Computed values

Q: What does r2SCAN meta-GGA give for a Ga atom occupying a Si lattice site in palladium monosilicide in P213 (1 of 16 replaced)?
A: The a-axis length is 4.843 Å, the ⟨dNN⟩ (dopant site, 13-fold coordination) is 2.800 Å and the ΔV_atom/V_atom is -0.056 %.

Q: What does GGA-PBEsol give for a Sn atom occupying a Ga lattice site in In3GaP4 in Amm2 (1 of 4 replaced)?
A: The a-axis length is 4.119 Å, the unit-cell edge length b is 8.219 Å, the lattice parameter c is 11.61 Å, the ⟨dNN⟩ (dopant site, 4-fold coordination) is 2.609 Å and the ΔV_atom/V_atom is 2.241 %.

Q: What does DFT-LDA give for BaZrGe2 in Pmn21?
A: The a-axis length is 3.870 Å, the unit-cell edge length b is 8.643 Å, the lattice parameter c is 5.475 Å, the calculated density is 6.779 g/cm³, the average distance from each atom to its closest neighbor is 2.757 Å and the minimum interatomic distance is 2.592 Å.

Task: estimate the GGA-PBEsol result for Li4AgInSn2 in R-3m.
Answer: a-axis length 4.640 Å and lattice parameter c 22.81 Å

Q: What does GGA-PBEsol give for CaMgO4 in P21/c?
A: The a-axis length is 5.111 Å, the unit-cell edge length b is 5.013 Å, the lattice parameter c is 5.168 Å, the calculated density is 3.220 g/cm³, the average distance from each atom to its closest neighbor is 1.717 Å and the conventional unit-cell parameter β is 91.15 °.

Q: What does r2SCAN meta-GGA give for LaPtIn in P-62m?
A: The a-axis length is 7.720 Å and the lattice parameter c is 4.184 Å.
In experiments on it, a = 7.699, c = 4.133 Å (hexagonal ZrNiAl-type, 300 K, powder XRD).

Q: What does GGA-PBEsol give for HfZr2TiN4 in I4/mmm?
A: The a-axis length is 4.472 Å and the lattice parameter c is 8.929 Å.

Task: estimate the GGA-PBEsol result for NbSiAs in P4/nmm.
Answer: a-axis length 3.475 Å, lattice parameter c 7.877 Å, calculated density 6.840 g/cm³, average distance from each atom to its closest neighbor 2.595 Å and minimum interatomic distance 2.457 Å
Experiment gives it a = 3.491, c = 7.899 Å.